First-principles data

Task: estimate the HISS result for Hf4IrRu3 (space group I4/mmm, #139).
Answer: calculated band gap 0.00 eV

Task: estimate the HSE06 hybrid DFT result for the (010) face of BiClO2Sr (space group P21/m, #11) (d_slab = 6.3 Å).
Answer: calculated band gap 4.41 eV
When bulk BiClO2Sr (Cmcm) is measured, the band gap is 3.5 eV (powder).

Task: estimate the HSE12 result for the (110) surface of HfTa5Mo4 (space group P4/mmm) (6.8 Å film).
Answer: calculated band gap 0.00 eV

Q: What does DD-r2SCANH give for Ta4Pt4AlIn3 (space group P-43m)?
A: The calculated band gap is 1.37 eV.